Computed values

formula & symmetry & case & theory & remark & result & lab value \\
\hline
Heusler GaPd2Li & - & wavelength: 633, thickness: 10 & PBEsol, for the best-conducting or the mean polarisation & above a zero of ε1 at 4.42 eV that is too damped to count & lowest plasmon energy ħω_p (highest-conductivity or averaged polarization) 16.15 eV & - \\
Zn2SrAs2 & P-3m1 & temperature: 300, grain: 50 & Boltzmann equation in PET-MAD, on a structure that the potential relaxed and DFT didn't & - & orientationally averaged lattice thermal conductivity κ_lat with grain-boundary scattering (d = 50 nm, T = 300 K, ML potential, BTE) 2.6 W/m-K & - \\
NdOsRhB2 & Fdd2 & - & DFT-r2SCAN & - & volumetric mass density 10.19 g cm⁻³; energy relative to the most stable decomposition products 9 meV per atom; electronic density of states at the Fermi level N(E_F) 0.24 per eV per atom & - \\
BaSb3 & C2/m & - & r2SCAN+rVV10, from the optical spectrum & - & free-carrier plasma frequency ω_p 1.67 eV & - \\
Mg2Ca2GeSi & P4mm & - & DFT-r2SCAN & - & volumetric mass density 2.71 g cm⁻³; energy relative to the most stable decomposition products 24 meV per atom; crystal binding energy relative to isolated atoms 3.25 eV/atom & - \\
HfMnAg2Se4 & Pm & - & r2SCAN+rVV10 & - & calculated electronic band gap 0.7 eV & - \\
BaLaBiSeS3 & Pnma & - & DFT-r2SCAN & - & formation energy -1.8 eV/atom & - \\
delafossite-type TaCuN2 & - & - & DFT-HSE06 & - & calculated minimum direct band gap 1.73 eV & - \\
HgNa4As2 & R-3m & - & r2SCAN+rVV10 & - & magnetic moment 0.0 Bohr magnetons per atom & - \\
PdHBr & P3m1 & - & r2SCAN+rVV10 & - & magnetic moment 0.0 Bohr magnetons per atom & - \\
ZnCaSi2 & Cmcm & - & DFT-r2SCAN & - & volumetric mass density 3.56 g cm⁻³; energy relative to the most stable decomposition products 48 meV per atom; crystal binding energy relative to isolated atoms 3.58 eV/atom; electronic density of states at the Fermi level N(E_F) 0.23 per eV per atom & - \\
Ag4BaTe3 & Cm & - & r2SCAN+rVV10 & - & calculated minimum direct band gap 0.56 eV & - \\
Ba2OF2 & P-3m1 & - & DFT-r2SCAN & - & V/N 20 A^3/atom & - \\
LiAlH4 & I41/a & compare: structure & RPBE & - & V_RPBE 9.52 A^3/atom; RPBE enthalpy of formation ΔH_f at 0 K -0.079 eV/atom & LiAlH4 (P21/c): volume = 11.47 Å³/atom (diffraction), formation enthalpy = -116.3 kJ/mol (298.15 K) \\
Cu2ZnSiS4 & Pc & - & r2SCAN+rVV10 & - & lowest zone-centre optical mode frequency 69 cm-1; highest zone-centre phonon wavenumber with the longitudinal-optical (LO) correction 535 cm-1 & - \\
AuPtSc2 & Fm-3m & - & DFT-r2SCAN & - & formation energy -1.1 eV/atom & - \\
Bi(BF4)F2 & P21 & - & r2SCAN+rVV10 & - & frequency of the lowest-lying optical mode 61 cm-1; highest zone-centre phonon wavenumber with the longitudinal-optical (LO) correction 1196 cm-1; summed width of the hyperbolic frequency windows 489 cm-1; lowest polar transverse optical phonon frequency ω_TO 61 cm-1 & - \\
BaHoCo2O5 & P4/mmm & - & DFT-r2SCAN & 4f moments left out & largest site-resolved magnetic moment 2.33 μ_B; μ_0M 0.00 T; magnitude of the spin polarisation P at the Fermi energy 0.0 %; energetic preference for ferromagnetism over the lowest-lying alternative ordering -93 meV per magnetic atom & - \\
Mg2KCsF6 & P4/mmm & - & DFT-r2SCAN & - & V/N 14 A^3/atom & - \\
SrCu & P63/mmc & wavelength: 555, thickness: 10 & PBEsol, from the optical spectrum & - & free-carrier plasma frequency ω_p 3.76 eV & - \\
delta-AlK3F6 & - & - & r2SCAN+rVV10 & - & formation energy -3.5 eV/atom & AlK3F6 (I41/a): formation enthalpy = -3358.1 kJ/mol, or -3.4804 eV/atom \\
Hg9Ag2Sb4I8 & P-4 & - & DFT-r2SCAN & - & largest principal effective mass of holes 2.45 m_e; splitting between the top two valence bands at the VBM 0.26 eV; smallest vertical gap to the next band up among states near the conduction band edge 1.15 eV; smallest energy separation to the next band among states near the valence band maximum 0.11 eV; energy of the lowest opposite-spin conduction state above the conduction band minimum 0.00 eV; energy separation between the VBM and the opposite-spin valence band edge 0.00 eV & - \\
CaC2-type LaC2 & - & - & DFT-r2SCAN & - & 300 K resistivity of 8-nm-wide square nanowires calculated with the r²SCAN functional 21.5 μΩ·cm & - \\
Bi2Mg2Rb & I4/mmm & - & r2SCAN+rVV10 & - & formation energy -0.5 eV/atom & - \\